First-principles data

ordered In0.25Ga0.5Al0.25As [P-4m2] by DFT-PBEsol => lowest optical phonon frequency at Γ (imaginary shown as negative) 50.82 cm-1, average lattice thermal conductivity at 300 K 16.36 W m-1 K-1, κL perpendicular to c at 300 K 18.81 W m-1 K-1, c-axis lattice thermal conductivity at 300 K 11.44 W m-1 K-1, directionally averaged lattice thermal conductivity at 300 K without isotope scattering 16.48 W m-1 K-1
rocksalt HfN [Fm-3m] by DFT-r2SCAN (remark: without LO-TO splitting) => highest optical phonon frequency at Γ 493 cm-1
ordered Mg0.5Zn0.5Te [P-4m2], -1.5% isotropic strain within the (001) plane by MACE-MPA-0+D3(BJ) (machine-learned potential) => total energy per atom referenced to zero strain 1.834 meV/atom, half-trace of the in-plane stress tensor (compression negative) -0.649 GPa
purple plague (AuAl2) [Fm-3m] by PBE+D3(BJ) => N(E) within ~0.4 eV of EF 0.297 states/eV per atom, Drude plasma energy ħω_p averaged over directions 7.633 eV, direction-averaged ρλ 10.11 10⁻¹⁶ Ω m²
ordered Sc0.5Al0.5N [P-4m2], -2.4% isotropic strain within the (001) plane by PET-MAD-S 1.6+D3(BJ) (machine-learned potential) (remark: without LO-TO splitting) => highest optical phonon frequency at Γ 722 cm-1
ScYN2 [P4/nmm] by DFT-PBEsol => E_f -1.93 eV/atom
antifluorite Rb2S [Fm-3m], at 4 GPa by DFT (LDA) => electron band mass 0.32 mₑ
cubic VFeSb, pressurized to 8 GPa by DFT-PBEsol => a 5.645 Å, density ρ 8.440 g/cm3, ⟨dNN⟩ 2.444 Å, shortest Fe–X distance (X in the first shell) 2.444 Å, largest Fe–ligand distance in the first coordination shell 2.444 Å, volume change -4.004 % [measured: VFeSb (F-43m) at ambient pressure: a = 5.82 Å (powder)]